Computed values

Within MACE-MPA-0 (machine-learned potential), Pb3O4 (Pbam) is found to have an average volume per atom of 18 Å^3/atom. As measured, Pb3O4 (P42/mbc) has a volume of 18.20 Å³/atom (293 K, diffraction).
Cd5BeSe4Te2 (P3m1) was studied in HSE06, where its calculated band gap equals 1.0 eV.
Within HSE06+D3(BJ), C22H12N2O2S (P-1) (at 2 GPa) (remark: doubtful) is found to have a mh* (harmonic average over directions) of 4.789 m_e.
Within r2SCAN, Li3BiSe4 (I-42m) is found to have a formation energy from the elements of -0.8 eV/atom.
Cu2CdIn2Se5 (Cm) (+0.8% biaxial strain in the (001) plane) was studied in HSE06, where its average volume per atom equals 26 Å^3/atom.
MnAl (Pm-3m) was studied in r2SCAN, where its density of states within about 0.2 eV of the Fermi energy equals 0.510 states/eV per atom, its mean Fermi velocity ⟨vF⟩ equals 5.665 10⁵ m/s, its spin polarization near EF equals -35.63 % and its max. atomic spin moment ms equals 3.184 Bohr magnetons. As measured, MnAl (τ, P4/mmm) has an ordered moment of 1.94 μB (for Mn).
Within SOGGA11, 3R-copper(I) gallium oxide (+1.12% shear strain between [1-100] and [0001]) is found to have an electron effective mass of 0.51 m_e.
Within rVV10, TiSnTaS6 (R3) (+1.6% biaxial strain in the (0001) plane) is found to have a density of states within about 0.2 eV of the Fermi energy of 0.231 states/eV per atom, a strain energy per atom of 4.903 meV per atom and an average in-plane stress (tensile positive) of 2.200 GPa.
Si2CO6 (C2) (+0.5% biaxial strain in the (001) plane) was studied in HSE06, where its calculated band gap equals 8.1 eV.
C8H7NO2 (P21) (at 1 GPa) was studied in HSE06+D3(BJ), where its calculated band gap equals 3.5 eV.
Within PET-OMat-S (machine-learned potential), triclinic CaGe2O5 (-0.75% biaxial strain in the (001) plane) is found to have an average volume per atom of 12 Å^3/atom. Experimentally, unstrained CaGe2O5 (P-1) has a volume of 11.35 Å³/atom (diffraction).
B2 RhGa (Pm-3m) was studied in PBEsol, where its elastic stiffness constant C44 equals 77.12 GPa, its Poisson's ratio νH in the Hill approximation equals 0.366, its aggregate compressional wave velocity VP equals 5.281 km/s, its S-wave velocity of the polycrystalline material equals 2.429 km/s and its Debye temperature (elastic) equals 341.7 K.